Computed values

formula & space group & case & theory & remark & result & measured \\
\hline
NaNiTaO4 & P4322 & - & PBE+U & - & formation energy -2.5 eV per atom & - \\
MgGeN2 & P3m1 & - & DFT-PBEsol & doubtful: the gap is so narrow that the bands may be inverted & hole mass (harmonic mean over directions) 0.344 m_e & - \\
La2AlLuO6 & P3m1 & - & DFT (LDA) & - & calculated smallest direct gap 2.555 eV & - \\
LaGa2 & P6/mmm & +1% biaxial strain in the (0001) plane & DFT-PBE & - & density of states within about 0.2 eV of the Fermi level 0.535 states/eV per atom; mean Fermi velocity 4.683 10⁵ m/s; energy relative to the unstrained cell 2.230 meV/atom; mean in-plane stress, positive in tension 1.617 GPa & - \\
Zr3SnO8 & I-42m & - & GW (G0W0 from PBE) & - & calculated smallest direct gap 5.090 eV & - \\
In2TeSe & P4/mmm & at 1.5 GPa & DFT-r2SCAN & - & calculated band gap 0.0 eV & - \\
Rb2CsScF6 & I4/m & -1.2% biaxial strain in the (110) plane & DFT-HSE06 & - & calculated smallest direct gap 8.376 eV & - \\
Ga2H3P3O9 & P6_3/m & - & DFT-PBE & - & volume 12 Å³ per atom & volume 11.55 Å³/atom (diffraction) \\
SrNbO2Se & P4/mmm & at 15 GPa & PET-MAD-S 1.6 (machine-learned potential) & - & volume 16 Å³ per atom & - \\
S & P3121 & - & revPBE+D3 & doubtful & mean electron effective mass 1.35 electron masses & - \\
Mn2Se3O8 & C2/c & - & PBE+U & - & volume 17 Å³ per atom & - \\
SbAlP2 & R3m & - & DFT-PBEsol & - & volume 25 Å³ per atom & - \\
CsAu3O2 & P-3m1 & - & DFT-PBE & - & volume 29 Å³ per atom & - \\
HfTaNb2N4 & P3m1 & - & PET-MAD-S 1.6 (machine-learned potential) & without LO-TO splitting & highest zone-center phonon frequency 724 cm⁻¹ & - \\
Nb2AsP & Imm2 & +0.8% biaxial strain in the (001) plane & WC & doubtful & density of states within about 0.2 eV of the Fermi level 0.170 states/eV per atom; mean Fermi velocity 3.181 10⁵ m/s & - \\
CdSn3O4 & P4mm & - & SevenNet-0 (machine-learned potential) & doubtful: it includes the strain energy of another functional's geometry & formation energy -1.2 eV per atom & - \\